Calculated properties

We ran HSE06 hybrid DFT on NbTaK2O6 (space group R3m, rhombohedral) and found that its calculated bandgap is 3.6 eV. As measured, KTa0.5Nb0.5O3 (alloy) has a band gap of 3.6 eV.

We ran HSE06 hybrid DFT on La2CoSnO6 (space group Fm-3m) (at 5 GPa) and found that its calculated bandgap is 0.0 eV.

We ran PBE0 on ScGaAl2N4 (space group P-42m) (+1.5% shear strain between [001] and [100]) and found that its calculated bandgap is 5.0 eV.

When PtSSe (space group P3m1) (P3m1 order with 25% unlike pairs) is calculated with PBE+D3(BJ) (remark: doubtful: the gap is so narrow that the bands may be crossed or inverted), the calculated bandgap is 0.1 eV.

We ran DFT (PBEsol) on Sn2CuCoTi2 (space group P3m1, trigonal) and found that its calculated bandgap is 0.0 eV.

When FeCrB8 (space group P2/m, monoclinic) is calculated with LAK, the calculated bandgap is 0.0 eV.

We ran DFT (PBE) on Fe2Co3Pt (space group Cmmm) (-2% biaxial strain in the (001) plane) and found that its calculated bandgap is 0.0 eV.

We ran HSE06@PBE on GaInN2 (space group Pmc2_1, orthorhombic) (-0.5% uniaxial strain along [001]) and found that its calculated bandgap is 1.4 eV. Experiment gives In0.5Ga0.5N (alloy, wurtzite, P63mc) a band gap of 1.75 eV (film, 295 K, optical absorption).

We ran DFT-LDA on HgCdTe2 (space group R3m, rhombohedral) (-1.5% uniaxial strain along [1-100]) and found that its calculated bandgap is 0.0 eV.

When AlCuGeSe4 (space group I-4, tetragonal) (+2% biaxial strain in the (100) plane) is calculated with vdW-DF-C09, the calculated bandgap is 0.9 eV. Measurements on unstrained AlCuGeSe4 (tetragonal) find a band gap of 2.25 eV.

We ran revPBE on VAuO2 (space group R-3m, rhombohedral) and found that its calculated bandgap is 0.0 eV.

We ran DFT-LDA on 14H-SiC (+1.6% uniaxial strain along [11-20]) and found that its calculated bandgap is 1.6 eV. In the lab, unstrained SiC (phase not stated) shows a band gap of 2.3 eV (298 K, one of two polymorphs).

When InAlO3 (space group P63/mmc) (+0.75% biaxial strain in the (0001) plane) is calculated with HSE06@PBE, the calculated bandgap is 3.9 eV.

When VZrCl6 (space group Fm-3m, cubic) is calculated with r2SCAN meta-GGA (remark: not the ground state), the calculated bandgap is 1.1 eV.

We ran WC on MoWTi2Si4 (space group Pm, monoclinic) (+1% biaxial strain in the (001) plane) and found that its calculated bandgap is 0.0 eV.

We ran DFT (PBEsol) on an isolated sheet of ReSeTe (on the lattice of WSeTe) and found that its calculated bandgap is 0.0 eV.

When PdLi2O2 (space group Immm, orthorhombic) (-0.75% uniaxial strain along [010]) is calculated with PBE0@PBE, the calculated bandgap is 3.9 eV.

When Sn5Si3 (space group P3m1, trigonal) (+0.75% biaxial strain in the (0001) plane) is calculated with PW91, the calculated bandgap is 0.0 eV.

We ran DFT-LDA on MnGe3S2Se2 (space group Imm2, orthorhombic) (+1.5% biaxial strain in the (001) plane) and found that its calculated bandgap is 0.0 eV.

When SnZn2GeO6 (space group R3, rhombohedral) (+2% uniaxial strain along [0001]) is calculated with DFT-LDA, the calculated bandgap is 2.0 eV.

We ran HSE06 hybrid DFT on an isolated sheet of H2FeO2 (+0.5% biaxial strain in its plane) and found that its calculated bandgap is 1.5 eV.

When CaBaOSe (space group P4/mmm, tetragonal) (at 1.5 GPa) is calculated with GLLB-SC, the calculated bandgap is 3.8 eV.

We ran DFT-LDA on LiSbO2 (space group P3m1, trigonal) and found that its calculated bandgap is 0.6 eV.

We ran DFT (PBE) on SnSiGe2 (space group I-42d, tetragonal) (+1% uniaxial strain along [001]) (remark: doubtful: the gap is so narrow that the bands may be crossed or inverted) and found that its calculated bandgap is 0.1 eV.